Within r²SCAN, ZnSnO2 [#156] is found to have a mean atomic volume of 16.3 Å³ per atom.
Re4S3Se3Te2 [#6] was studied in LAK, where its DOS within ~0.4 eV of EF equals 0.249 states/eV per atom.
Within PET-MAD-S 1.6 (machine-learned potential), ScGaCaN2 [#160] is found to have an E_f of -1.17 eV/atom.
Within GGA-PBE, GaAl2Sb2As [Imm2] (+1.5% biaxial strain in the (001) plane, other dimensions held) is found to have a computed lowest direct bandgap of 0.344 eV.
Within DFT-LDA, a sheet of cadmium iodide (under an in-plane biaxial strain of +3%) is found to have an ionisation energy of 6.58 eV.
germanium monosulfide [#225] was studied in DFT-LDA, where its mean atomic volume equals 18.5 Å³ per atom. In experiments on GeS (Pnma), the volume is 20.54 Å³/atom (diffraction).
Within DFT-LDA, a sheet of Sn4S5Se3 (remark: doubtful) is found to have an ionisation energy of 6.25 eV.
Within SevenNet-l3i5 (machine-learned potential), LiBaTeF [#129] is found to have a mean atomic volume of 25.4 Å³ per atom.
InSc5N6 [#12] was studied in DFT-LDA, where its direction-averaged hole mass mh (harmonic mean) equals 0.566 m0.
Within GW (G0W0 from PBEsol), Zn3MgO4 [#156] is found to have a computed band gap of 2.55 eV. When Mg0.25Zn0.75O (alloy, wurtzite, P63mc) is measured, the band gap is 3.8 eV (film, 300 K, optical absorption).
Al2In [#139] (at 12 gigapascals) was studied in GGA-PBEsol, where its min. optical phonon freq. at Γ (imag. as negative) equals 87.14 1/cm.
BaSrHf2O6 [P4/mmm] was studied in SCAN (remark: doubtful: it includes the strain energy of another functional's geometry), where its E_f equals -3.75 eV/atom.
quartz (silica) [#152] (biaxially strained by -0.5% in the (0001) plane) was studied in GGA-PBE, where its me* equals 0.50 m0. In experiments on SiO2 (amorphous), the electron mass is 0.5 m_e (film, tunnelling effective mass, thermally grown thin oxide, Fowler-Nordheim tunnelling).
Within PBE+D3(BJ), kesterite CZTSe [#82] (biaxially strained by +2.4% in the (001) plane) is found to have a mean atomic volume of 23.6 Å³ per atom. Experiment gives unstrained Cu2ZnSnSe4 (I-42m) a volume of 22.93 Å³/atom (diffraction).
AlIn2N3 [#164] was studied in r²SCAN (remark: doubtful: it includes the strain energy of another functional's geometry), where its E_f equals -0.28 eV/atom.
Al4Ga4P3As5 [#6] (-0.8% uniaxial strain parallel to [010]) was studied in r²SCAN (remark: doubtful), where its me* equals 0.19 m0.
Within MACE-MPA-0 (machine-learned potential), TiBiO3 [#160] is found to have a Hill shear modulus of 47.23 GPa, a Hill-averaged Young's modulus of 123.6 GPa, an elastic tensor component C11 of 179.7 GPa, an elastic tensor component C12 of 78.83 GPa, an elastic tensor component C13 of 74.26 GPa and an elastic tensor component C33 of 156.2 GPa.
Within MACE-MPA-0 (machine-learned potential), AgAu [#194] is found to have an E_f of 0.16 eV/atom. Measurements on Ag0.5Au0.5 (alloy, Fm-3m) find a formation enthalpy of -0.95 kcal/mol (solid solution).
Within PBE+D2, ScAl3N4 [P-43m] (remark: doubtful: it includes the strain energy of another functional's geometry) is found to have an E_f of -1.50 eV/atom.
Within GGA-PBE, AlGa5P4As2 [#156] (+1.6% uniaxial strain parallel to [11-20]) is found to have an a-axis lattice constant of 3.950 Å, a unit cell dimension c of 19.60 Å, a density of 4.030 g cm⁻³, an average distance from each atom to its closest neighbor of 2.376 Å, a minimum first-shell distance around Al of 2.421 Å and a longest Al bond length in the first coordination shell of 2.533 Å.
LuYSi2O7 [#5] (+0.75% uniaxial strain parallel to [010]) was studied in GGA-PBEsol, where its longest Y bond length in the first coordination shell equals 2.334 Å and its mean ε_trans equals -0.237 %.
Within LDA+SOC, MoTaSe4 [#187] is found to have a DOS within ~0.2 eV of EF of 0.402 states/eV per atom.
Within GGA-PBE, YGdO2 [#160] (+2% biaxial strain parallel to (0001), zero out-of-plane strain) (remark: doubtful) is found to have a DOS within ~0.2 eV of EF of 0.829 states/eV per atom and a spin polarization around the Fermi energy of 3.39 %.
CuPt-ordered InGaAs2 [R3m] (+3.6% biaxial strain in the (0001) plane) was studied in PET-OMat-S (machine-learned potential), where its strain energy Es equals 23.32 meV per atom and its direction-averaged in-plane stress σip (positive for tension) equals 3.625 GPa.